Calculated properties

| Compound | Space group | System | expt. | Functional | Remark | Result |
|---|---|---|---|---|---|---|
| ZrKRbF6 | P312, trigonal | - | - | SCAN | - | mean electron mass 0.76 m_e |
| Ir2RhZn | I-4m2 | - | - | r2SCAN meta-GGA | - | density 16.59 g/cm³; mean distance to the nearest neighbour 2.687 Å; lattice constant a 3.830 Å; lattice constant c 7.542 Å; mean distance from the Zn site to its 12 nearest neighbours 2.694 Å |
| GaAl3InCuO8 | R3m, rhombohedral | biaxially strained by -1.5% in the (0001) plane | - | r2SCAN meta-GGA | - | computed smallest direct gap 0.367 eV |
| Cu4AgZr | F-43m, cubic | - | - | PET-OMat-S (machine-learned potential) | - | lowest optical phonon at the zone centre (negative if imaginary) 106.3 cm⁻¹ |
| alpha-GeTe | R3m | -0.5% uniaxial strain along [1-100] | unstrained GeTe (R3m): highest zone-centre phonon 123 cm⁻¹ (Raman) | r2SCAN meta-GGA | without LO-TO splitting | top optical phonon 159 cm-1 |
| Sc2MgGeO6 | P-3m1, trigonal | biaxially strained by +0.8% in the (0001) plane | - | DFT (PBEsol) | - | energy relative to the unstrained cell 0.808 meV/atom; mean in-plane stress, positive in tension 1.411 GPa |
| Ag2ZnCa3 | P4/mmm, tetragonal | - | - | PET-MAD-S 1.6 (machine-learned potential) | - | elastic constant C44 24.45 GPa; Poisson's ratio (Hill average) 0.289; longitudinal speed of sound in a polycrystal 3.895 km/s; transverse speed of sound in a polycrystal 2.121 km/s; elastic Debye temperature 241.6 K |
| Cd2MgSTe2 | C2, monoclinic | - | - | r2SCAN meta-GGA | doubtful | energy of formation -0.69 eV/atom |
| Sn3Zn5Se8 | R-3m, rhombohedral | - | - | PET-OMat-S (machine-learned potential) | - | volume 22.4 Å³/atom |
| Sn2YIn | P4/mmm, tetragonal | - | - | r2SCAN meta-GGA | - | density of states within about 0.2 eV of the Fermi level 0.400 states/eV per atom |
| TaAu2 | I4/mmm | - | - | DFT-LDA | - | lowest optical phonon at the zone centre (negative if imaginary) 121.0 cm⁻¹ |
| Sn2CGe | P3m1, trigonal | - | - | r2SCAN meta-GGA | - | density of states within about 0.4 eV of the Fermi level 0.162 states/eV per atom |